DFT results

Formula  Space group  System  Functional  Remark  Theoretical band gap E_g [eV]  observed
F₆HfSr  R3̄m  -  HSE06  -  9.07  -
FKO₂Sn  P4/mmm  -  HSE06  -  1.54  -
KTeF7  Cmcm  -  HSE06  -  5.78  -
BF₁₀PPb  P1  -  r2SCAN+rVV10  -  6.92  -
AuF₄Li  P2₁/c  -  DD-r2SCANH with spin-orbit coupling  -  6.82  -
TbScO3  R-3  -  HSE06  4f levels left out  6.09  TbScO3 (Pnma): optical gap = 5.61 eV (extrapolated as a direct edge, at an unstated temperature, by spectroscopic ellipsometry, on a film)
defect chalcopyrite In₂Se₄Zn  -  -  DD-RSH-CAM with spin-orbit coupling  -  2.20  band gap = 1.82 eV (defect chalcopyrite, 298 K)
RbMoF4  Cmc21  -  HSE06  -  4.16  -
double perovskite Ba₂InO₆Ta  -  -  HSE06  -  5.95  -
TmCuO3  P63/mmc  -  HSE06  4f levels left out  0.00  -
cubic antifluorite Cl₆IrK₂  -  -  r2SCAN+rVV10  -  0.00  -
BeNNa  Cmce  -  HSE06  -  2.39  -
RuOClF2  P42/mnm  -  r2SCAN+rVV10  -  0.92  -
BO₄Ta  I4₁/a  -  r2SCAN+rVV10  -  3.58  -
Cr₄F₁₂K₃  R3̄  -  r2SCAN+U+rVV10  -  0.73  -
FrTlLu2Se4  R-3m  -  HSEsol  -  1.91  -
Sr2Lu6O11  C2/m  -  DD-r2SCANH with spin-orbit coupling  -  5.99  -
F₄LiSr₂  R3m  -  r2SCAN  -  0.00  -
KS₂Tl  I4/mcm  -  HSE06  -  2.42  -
AsLaPt₃  P4/nmm  -  r2SCAN  -  0.00  -
Li₂O₃Ti  P3₁12  -  GW (G0W0 from r2SCAN)  -  4.59  -
As₂CsPd₂  P4/mmm  treated as non-magnetic  r2SCAN  -  0.00  -
Al2VO4(PO4)  P21212  -  r2SCAN  -  3.92  -
CsNO2  P21  -  r2SCAN+rVV10  -  2.71  -